Simulation summary

Calculations on NdGd(BO3)2 (space group P2_1/m) with r2SCAN yield a formation energy from the elements of -3.3 eV atom⁻¹.
Calculations on Rb2ZnS2 (space group Ibam) with r2SCAN+rVV10 yield a formation energy from the elements of -1.3 eV atom⁻¹.
With HSE06, we obtain for Ba2SrF6 (space group Immm) a formation energy from the elements of -4.0 eV atom⁻¹.
Calculations on C15 MgZn2 (space group Fd-3m) with PBEsol yield a formation energy from the elements of -0.1 eV atom⁻¹. When MgZn2 (P63/mmc) is measured, the formation enthalpy is -41.4 kJ/mol (298 K, acid solution calorimetry).
With r2SCAN, we obtain for KLiSi2O5 (space group P2_1) a formation energy from the elements of -2.8 eV atom⁻¹.
Calculations on RbNaMg2F6 (space group Amm2) with r2SCAN yield a formation energy from the elements of -3.5 eV atom⁻¹.
Calculations on CsNi2Se3 (space group R-3m) with r2SCAN+rVV10 yield a formation energy from the elements of -0.7 eV atom⁻¹.
With r2SCAN, we obtain for PtGe2 (space group Pnnm) a formation energy from the elements of -0.3 eV atom⁻¹.
With rev-vdW-DF2, we obtain for ThSbTe (space group Immm) a formation energy from the elements of -1.0 eV atom⁻¹.
Calculations on SrPt2 (space group Fd-3m) with r2SCAN yield a formation energy from the elements of -0.9 eV atom⁻¹.
With r2SCAN+rVV10, we obtain for K2Hg2I (space group P6_3/mmc) a formation energy from the elements of -0.8 eV atom⁻¹.
Calculations on copper(II) sulfide (space group F-43m) with r2SCAN+rVV10 yield a formation energy from the elements of -0.3 eV atom⁻¹. Experiment gives CuS (covellite, P63/mmc) a formation enthalpy of -53.1 kJ/mol (298.15 K).
With r2SCAN+rVV10, we obtain for Hg3Ga2S2Br4 (space group Pnnm) a formation energy from the elements of -0.7 eV atom⁻¹.
Calculations on LiTh3AsO5 (space group P4/nmm) with r2SCAN yield a formation energy from the elements of -3.5 eV atom⁻¹.
Calculations on NaCl-type scandium monocarbide with r2SCAN yield a formation energy from the elements of -0.3 eV atom⁻¹.
Calculations on Li7Mg4N5 (space group R3m) with r2SCAN yield a formation energy from the elements of -0.7 eV atom⁻¹.